Calculated properties

Calculations on Ba3GeO5 (space group P-43m) with r2SCAN yield a volume of 19.2 Å³/atom.
With r²SCAN+D3(BJ), we obtain for monoclinic intermetallic SrCu₂Sn₂ (space group C2/m) (-1% [001] uniaxial strain) a volume of 21.8 Å³/atom.
Calculations on orthorhombic barium silver aluminum sulfide BaAg₂AlS₄ (space group I222) with r²SCAN+SOC yield a volume of 22.9 Å³/atom.
With LDA, we obtain for MgHg2Zn2Te5 (space group R3m) a volume of 30.3 Å³/atom.
With r²SCAN+SOC, we obtain for W2CuPd3 (space group Pmm2) a volume of 14.4 Å³/atom.
Calculations on wurtzite ZnTe (space group P6₃mc) (+4.5% [0001] uniaxial strain) with MACE-MPA-0 (machine-learned potential) yield a volume of 30.7 Å³/atom. As measured, unstrained ZnTe (P63mc) has a volume of 27.59 Å³/atom (diffraction).
Calculations on orthorhombic MgPbGeO₄ (space group Pmc2₁) with LDA (remark: doubtful: the cell isn't fully relaxed) yield a volume of 12.4 Å³/atom.
With PBEsol, we obtain for orthorhombic intermetallic LaNi (space group Cmcm) a volume of 21.7 Å³/atom.